Computed values

GGA-PBEsol gives alpha-cristobalite GeO2 a cell volume per atom of 14.9 Å3/atom. Measurements on GeO2 (P42/mnm) find a volume of 9.26 Å³/atom (diffraction).

PET-OMat-S (machine-learned potential) predicts that tetragonal Ni9AlSn2 (space group I4/mmm) (ordered I4/mmm structure with 56% unlike-atom pairs) has a formation enthalpy of -0.26 eV per atom.

TASK gives monoclinic C10H4As2S2 (space group P21/c) a calculated lowest direct band-gap energy E_dir of 1.836 eV.

r2SCAN meta-GGA predicts that BeZn3Cd6S2Te8 (space group P1) has an average electron effective mass of 0.12 m_0.

GW (G₀W₀@r2SCAN) gives orthorhombic Nb3SbO8F4 (space group Pmm2) a calculated band-gap energy of 3.77 eV.

r2SCAN+rVV10 predicts that monoclinic SrGe2Br6 (space group C2/m) has an absorption edge at α = 10 μm⁻¹ of 3.601 eV, a reflectivity at 589 nm of 16.96 %, an index of refraction n for 589 nm light of 2.400, an extinction coefficient at 589 nm of 0.000, an index of refraction n for 193 nm light of 1.044 and an extinction coefficient at 193 nm of 1.647.

PBEsol+SOC predicts that tetragonal Mo2FeGaN (space group P4/mmm) (using the Cr2FeGaN cell parameters) (remark: doubtful: a control may not isolate what it is meant to, or may not be quite as described) has a net magnetization of 0.26 μB per atom.

OFR2 gives orthorhombic NbMoSi (space group Pnma) (at 10 GPa) a density of states N(E) averaged over approximately E_F ± 0.4 eV of 0.648 states/eV per atom.

GGA-PBEsol gives monoclinic Ta2Pt2SiGe (space group Pm) a cell volume per atom of 15.6 Å3/atom.

GGA-PBEsol gives monoclinic Cs2HgSe2 (space group C2/m) an average electron effective mass of 0.37 m_0.

HSE06 hybrid DFT predicts that orthorhombic ZrV2C2 (space group Immm) has a lowest optical phonon frequency at Γ (imaginary shown as negative) of 190.0 cm⁻¹.

HSE06+D3 predicts that triclinic C14H14Cl2HgN2O (space group P-1) (remark: doubtful) has a hole effective mass (harmonic mean over directions) of 2.821 m_0.

mBEEF predicts that monoclinic Zn4Pb3SiAs8 (space group C2) has a density of states N(E) averaged over approximately E_F ± 0.4 eV of 0.125 states/eV per atom.

N12 predicts that orthorhombic Ir3Fe (space group Cmcm) (under biaxial strain of -1% in the (001) plane) has a density of states N(E) averaged over approximately E_F ± 0.4 eV of 1.163 states/eV per atom and a maximum local spin moment of 2.091 μ_B.

WC gives orthorhombic In2AgSb (space group Amm2) a Fermi-surface average of v_F of 5.767 10⁵ m/s.

PET-OMat-S (machine-learned potential) gives tetragonal HfSi5N8 (space group I-4) (under biaxial strain of +1% in the (001) plane) a cell volume per atom of 10.7 Å3/atom.